Computed values

| compound | symmetry | case | method | remark | result | experiment |
|---|---|---|---|---|---|---|
| AgCu₂Sn₅ | Cm | - | DFT (PBEsol) | - | V/N 21.4 Å³ per atom | - |
| C6H8Cl6Cu2N4 | P-1 | -2.4% biaxial strain in the (001) plane | optB88-vdW | not the ground state | largest local spin magnetic moment μ_spin 0.493 μ_B | - |
| monoclinic Nb₁₂WO₃₃ | - | -1% isotropic strain within the (100) plane | r2SCAN meta-GGA | - | strain energy 2.113 meV/atom; mean in-plane normal stress in the tension-positive convention -2.247 GPa | - |
| 1T-PtSe₂ | P-3m1 | - | rVV10 | - | V/N 21.6 Å³ per atom | volume 20.18 Å³/atom (diffraction) |
| HgCu₇ | Fm-3m | - | DFT (PBEsol) | - | incompressibility 152 GPa | - |
| Ag₆In₂BiSb | P-6m2 | - | optPBE-vdW | - | calculated band gap Eg 0.00 eV | - |
| CaB₂S₄ | I4/m | - | DFT (PBEsol) | - | V/N 17.9 Å³ per atom | - |
| HgS | R3m | on the lattice of CdS | r2SCAN meta-GGA | - | C44 10.98 GPa; VRH Poisson's ratio 0.407; polycrystalline P-wave velocity 3.308 km/s; aggregate shear-wave velocity VS 1.308 km/s; Debye temperature from elastic wave velocities 150.2 K | unstrained HgS (cinnabar, P3121): longitudinal speed of sound 2.4 km/s, transverse speed of sound 1.27 km/s; unstrained HgS (phase not stated): Debye temperature 152 K (calorimetric, extrapolated to 0 K) |
| Ta₇In | Cmmm | - | HSEsol | - | electronic DOS in a window of about ±0.2 eV centered on the Fermi energy 0.588 states/eV per atom | - |
| Rh₃Ni | P6₃/mmc | - | DFT (PBEsol) | doubtful | electronic DOS in a window of about ±0.2 eV centered on the Fermi energy 1.438 states/eV per atom; largest local spin magnetic moment μ_spin 0.869 μ_B | - |
| TiN | P6₃/mmc | P = 1.5 GPa | WC | - | electronic DOS in a window of about ±0.2 eV centered on the Fermi energy 0.458 states/eV per atom | - |
| Ca2Ir3Si | R-3m | - | DFT (PBEsol) | - | V/N 16.9 Å³ per atom | - |
| TaNbS4 | P-3m1 | -2% biaxial strain in the (0001) plane | DFT-LDA | - | electronic DOS in a window of about ±0.4 eV centered on the Fermi energy 0.657 states/eV per atom | - |
| SbAlPAs | R3m | - | HSEsol | - | electronic DOS in a window of about ±0.2 eV centered on the Fermi energy 0.250 states/eV per atom; avg. Fermi velocity vF 12.25 10⁵ m/s | - |
| Cs₂ScBr₅ | P4/mmm | - | DFT (PBEsol) | doubtful | electron effective mass 2.43 m0 | - |
| FeBi₃O₇ | C222₁ | - | PBEsol+DMFT | not the ground state | maximum PM-phase persistent d-shell moment 3.015 μ_B; largest instantaneous d-shell magnetic moment 3.260 μ_B | - |